Calculated properties

crystal	symmetry	case	experiment	method	remark	result
YSc<sub>2</sub>InN<sub>4</sub>	I4/mmm, No. 139	-	-	PET-OMAD-S (machine-learned potential)	-	shear modulus (Hill average) 116.7 GPa; Young's modulus (Hill average) 288.6 GPa; elastic constant C11 333.0 GPa; elastic constant C12 91.00 GPa; elastic constant C13 114.9 GPa; elastic constant C33 337.9 GPa
Na<sub>8</sub>MgIn<sub>3</sub>Pb<sub>4</sub>	P-6m2, No. 187	-	-	PET-OMAD-S (machine-learned potential)	-	elastic Debye temperature 141.9 K
Li<sub>2</sub>NbBiO<sub>6</sub>	R-3, No. 148	(11-20) facet, 5.2 Å thick film	-	HSE06@PBE	-	calculated band gap 2.7 eV
Pd2Ni5	C2/m	(100) surface, 8.0 Å film	-	PET-OMat-S (machine-learned potential)	-	surface energy 2.2 J/m2
In3PAsSb	P3m1	-	-	SevenNet-l3i5 (machine-learned potential)	-	volume 31 Å³/atom
Pb3SSeTe	Imm2	(010) surface, 12.6 Å film	-	DFT-PBE	-	ionization energy 4.6 eV
HfTi<sub>3</sub>O<sub>8</sub>	Immm, No. 71	-	-	DFT-PBE	-	mean distance from Hf to its 6 nearest neighbours 2.072 Å
GaAlSb<sub>2</sub>	R3m, No. 160	(11-20) facet, 6.6 Å thick film	-	DFT-PBE	-	ionization energy 4.8 eV
InGa<sub>2</sub>P<sub>2</sub>As	P3m1, No. 156	Se-on-P substitution (next to 3 Ga and 1 In), 1 out of 8	-	DFT-PBEsol	-	calculated widest gap near the Fermi level 0.337 eV; calculated gap between filled and empty levels 0.000 eV
NbWS<sub>3</sub>Se	P3m1, No. 156	neutral S vacancy (site 3 of 3), 24-atom supercell	-	PBE+D3(BJ)	doubtful	density of states within about 0.4 eV of the Fermi level 0.428 states/eV per atom
Sc<sub>6</sub>InAlC<sub>2</sub>	P4/mmm, No. 123	Ti-on-Sc substitution (site 3 of 3), 1 out of 18	-	DFT-PBE	doubtful: the average over energy may be far from the value at the Fermi level itself, and can even change the other way	density of states within about 0.4 eV of the Fermi level 0.327 states/eV per atom
WMoS<sub>2</sub>Se<sub>2</sub>	Pm, No. 6	sheet, 1-layer slab	WMoS2Se2 (alloy, P63/mmc): optical gap 1.74 eV (nanostructure, UV-Vis absorbance)	rev-vdW-DF2	-	calculated band gap 1.7 eV